| Crystal | Space group | System | Theory | Remark | Result | observed |
|---|---|---|---|---|---|---|
| GeYSbTe4 | - | sheet | DFT (PBE) | - | mean 2D Young's modulus 58.07 N/m | - |
| silver cerium yttrium selenide (Ag2CeYSe4) | C2/m, #12 | - | DFT (PBEsol) | - | formation enthalpy -1.10 eV/atom | - |
| ordered In0.4Ga0.6P0.2Sb0.8 | R3m, #160 | - | PET-MAD-S 1.6 (machine-learned potential) | - | formation enthalpy -0.20 eV/atom | - |
| YTe | P-6m2 | - | DFT-LDA | - | formation enthalpy -1.41 eV/atom | - |
| Pt2RhCu9 | P4/mmm | - | MACE-MPA-0 (machine-learned potential) | - | lowest q = 0 optical phonon frequency ν_opt (minus sign if imaginary) 69.23 cm-1 | - |
| YSc2AlN4 | P1 | P1 order with 50% unlike pairs | DFT (PBEsol) | - | D_calc 4.788 g/cm3; avg. NN distance r_NN 2.147 Å; unit-cell edge length a 5.475 Å; b lattice parameter 6.329 Å; c-axis lattice parameter 6.381 Å | - |
| KNaAl2Te4 | I422 | +3% uniaxial strain along [001] | PBE0@PBE | - | calculated band gap 2.82 eV | - |
| intermetallic Co3Pd3In2Sn2 | Pmm2, #25 | on the lattice of Co3Pd3In2Bi2 | DFT (PBEsol) | - | electronic density of states near the Fermi level (within about 0.2 eV) 0.938 states/eV per atom; spin polarization near the Fermi level -40.97 %; maximum local spin moment 1.345 μ_B | - |
| GeSi5 | Imm2 | +2.4% shear strain between [100] and [001] | GLLB-SC | doubtful | CBM effective mass 0.28 mₑ | - |
| ordered Mg0.5Zn0.5O | P3m1, #156 | +2% biaxial strain in the (0001) plane, other dimensions held | DFT (PBEsol) | - | calculated band gap 1.56 eV | Mg0.5Zn0.5O (alloy): band gap 4.5 eV (film, metastable solid solution) |
| MgSnZn2O4 | P-42m | +1.6% uniaxial strain along [001], other dimensions held | MACE-MPA-0+D3(BJ) (machine-learned potential) | - | E_strain 1.199 meV atom⁻¹; axial stress under uniaxial loading (tensile positive) 1.735 GPa | - |
| hafnium platinum sulfide (HfPtS4) | P2/m, #10 | - | PBE+D3(BJ) | - | D_calc 7.034 g/cm3; avg. NN distance r_NN 2.441 Å; unit-cell edge length a 5.636 Å; b lattice parameter 3.588 Å; c-axis lattice parameter 5.863 Å; β (conventional cell) 92.29 deg | - |
| ordered HfS1.5Te0.5 | Ima2, #46 | - | r2SCAN meta-GGA | doubtful: it includes the strain energy of another functional's geometry | formation enthalpy -1.59 eV/atom | - |
| indium scandium oxide (InScO3) | R32, #155 | - | DFT (PBEsol) | - | CBM effective mass 0.34 mₑ | - |
| EuPd2PAs | P4mm | - | DFT (PBE) | - | net magnetic moment μ 1.36 Bohr magnetons per atom | - |
| chalcopyrite AGS | - | +1% biaxial strain in the (001) plane | DFT-LDA | - | calculated band gap 0.82 eV | unstrained AgGaS2 (I-42d): band gap 2.67 eV (powder, UV-visible diffuse reflectance) |
| ordered GaP0.5Sb0.5 | P-4m2, #115 | - | DFT (PBE) | - | formation enthalpy -0.22 eV/atom | - |
| molybdenum carbide (MoC2) | P6222, #180 | - | r2SCAN meta-GGA | - | formation enthalpy 1.24 eV/atom | - |
| barium hafnium vanadium oxide (Ba2HfVO6) | P4/mmm, #123 | - | DFT-LDA | doubtful: it includes the strain energy of another functional's geometry | formation enthalpy -3.35 eV/atom | - |
| ordered Cd0.5Zn0.5S | P3m1, #156 | - | AM05+U | - | calculated minimum vertical band gap 1.603 eV | - |
| ordered Cd0.5Mg0.5WO4 | P2, #3 | - | DFT (PBE) | - | formation enthalpy -2.14 eV/atom | - |
| Al1 B1 N2 | P3m1, #156 | - | PET-OMAD-S (machine-learned potential) | - | lowest q = 0 optical phonon frequency ν_opt (minus sign if imaginary) 295.9 cm-1 | - |
| ordered Ge0.5Si2.5N4 | Pm, #6 | -1.5% biaxial strain in the (001) plane | GFN1-xTB (tight binding) | - | hole effective mass (harmonic mean over directions) 1.893 mₑ; E_strain 5.309 meV atom⁻¹; direction-averaged in-plane stress σ_ip (positive for tension) -4.957 GPa | - |
| tantalum metal | Pm-3n, #223 | - | revPBE | - | electronic density of states near the Fermi level (within about 0.2 eV) 0.924 states/eV per atom; energy relative to the body-centred cubic (bcc) structure 19.37 meV atom⁻¹ | - |
| Ag2NiSn | P4/nmm | +1% biaxial strain in the (110) plane | DFT (PBEsol) | - | electronic density of states near the Fermi level (within about 0.2 eV) 0.466 states/eV per atom; direction-averaged in-plane stress σ_ip (positive for tension) 1.286 GPa | - |
| ordered W0.5Mo0.5Se3 | Amm2, #38 | - | rVV10 | - | formation enthalpy 0.02 eV/atom | - |
| L11 NiCu | R-3m, #166 | - | r2SCAN meta-GGA | doubtful: it includes the strain energy of another functional's geometry | formation enthalpy 0.05 eV/atom | - |
| lanthanum yttrium aluminum oxide (LaYAl2O6) | R32, #155 | -2.4% biaxial strain in the (0001) plane | DFT (PBEsol) | - | unit-cell edge length a 5.182 Å; c-axis lattice parameter 13.02 Å; D_calc 6.217 g/cm3; avg. NN distance r_NN 1.956 Å; shortest Al–X distance (X in the first shell) 1.861 Å; distance from Al to its farthest first-shell neighbor 1.879 Å | - |
| sodium gold bromide (NaAuBr3) | C2/m, #12 | - | DFT (PBE) | - | unit-cell edge length a 12.07 Å; b lattice parameter 7.770 Å; c-axis lattice parameter 7.480 Å; D_calc 4.728 g/cm3; avg. NN distance r_NN 2.586 Å; β (conventional cell) 113.0 deg | - |
| manganese gallium aluminum sulfide (MnGaAlS4) | - | 2D slab, +3% uniaxial strain in its plane, at right angles to a shortest lattice vector | DFT (PBE) | doubtful | work function φ 3.70 eV | - |
| titanium niobium molybdenum carbide (Ti2NbMoC4) | P2/m, #10 | - | PET-MAD-S 1.6 (machine-learned potential) | - | bulk elastic modulus 250 GPa | - |
| sodium bismuth disulfide | R-3m, #166 | -1% biaxial strain in the (0001) plane | PET-OMAD-S (machine-learned potential) | without LO-TO splitting | maximum zone-center phonon frequency (no LO-TO splitting) 264 cm-1 | - |